When trigonal ScCuS2 (No. 156) is calculated with PBE0, the calculated E_gap is 2.4 eV. Experimentally, it has a band gap of 2.05 eV (powder, diffuse reflection spectroscopy).

When aluminium nitride (AlN) (+1.5% uniaxial strain along [11-20], other dimensions held) is calculated with TPSS, the calculated E_gap is 4.0 eV. Experimentally, unstrained AlN (adamantine, P63mc) has a band gap of 6.2 eV (300 K).

We ran GW (G0W0 from PBEsol) on rhombohedral NaYSe2 (No. 166) (-2.4% biaxial strain in the (0001) plane) and found that its calculated E_gap is 2.7 eV.

We ran DFT (PBEsol) on cubic dicalcium germanide (Ca2Ge) (No. 225) and found that its calculated E_gap is 0.5 eV.